| Compound | Symmetry | System | Functional | Remark | Result | experimental value |
|---|---|---|---|---|---|---|
| ordered Hf0.75Zr0.25O2 | Cmmm | - | SevenNet-l3i5 (machine-learned potential) | - | E_form -3.4 eV atom⁻¹ | - |
| Co4GeBi | P-6m2 | - | DFT (PBE) | doubtful | net magnetic moment μ 0.4 Bohr magnetons per atom | - |
| strontium titanium iridium oxide Sr2TiIrO6 | I4/m | - | DFT (PBEsol) | - | minimum optical phonon frequency ω_min at the Γ point (imaginary modes negative) 30.95 cm^-1 | - |
| thallium sodium tin iodide TlNaSn2I6 | P4/mmm | - | r2SCAN meta-GGA | doubtful: it includes the strain energy of another functional's geometry | E_form -0.7 eV atom⁻¹ | - |
| sodium cuprate(III) | Cmc2_1 | - | WC | doubtful: it includes the strain energy of another functional's geometry | total energy with respect to the Cmcm structure 52.06 meV/atom | - |
| hafnium tin sulfide HfSnS4 | Cmmm | - | PET-OMat-S (machine-learned potential) | - | V/N 23 A^3/atom | - |
| ordered Hf0.5Ti0.5Sb0.5P0.5 | P6_3mc | - | DFT (PBE) | - | lattice constant a 3.728 Å; lattice constant c 12.92 Å; ρ 8.096 g cm⁻³; average nearest-neighbor distance ⟨dNN⟩ 2.585 Å | - |
| ordered CuGa0.5In0.5Se2 | I-4 | ε_biax = +2.4% in the (001) plane, all other strains zero | r2SCAN meta-GGA | doubtful: the gap is so narrow that the bands may be crossed or inverted | calculated bandgap 0.1 eV | - |
| titanium niobium oxide TiNbO4 | I-4m2 | - | RPBE | - | net magnetic moment μ 0.1 Bohr magnetons per atom | - |
| wurtzite beryllium telluride | - | (0001) biaxial strain, ε = -3.6% | DFT-LDA | without LO-TO splitting | ω_max(Γ) 545 cm^-1 | BeTe (F-43m): highest zone-centre phonon 461 cm⁻¹ (film, Raman scattering) |
| SnHfCaSrO6 | I-4 | - | DFT (PBEsol) | - | V/N 13 A^3/atom | - |
| TiGeSi4N8 | F-43m | - | GLLB-SC | - | calculated bandgap 4.9 eV | - |
| ordered Cd0.5Hg0.5ClBr | P2_1/m | -1.6% uniaxial deformation along [010] | PBE+D3(BJ) | doubtful | hole effective mass mh* harmonically averaged over directions 1.298 m₀ | - |
| SrHfS3 | Pm-3m | - | DFT (PBEsol) | - | minimum optical phonon frequency ω_min at the Γ point (imaginary modes negative) -78.55 cm^-1; optical anisotropy Δn (ne − no) 0.000 | - |
| CoNiC2O6 | R-3 | +0.8% biaxial strain in the (10-10) plane | DFT (PBE) | - | V/N 9 A^3/atom | - |
| indium sodium oxide InNaO | P4/mmm | - | DFT (PBEsol) | - | E_form -1.0 eV atom⁻¹ | - |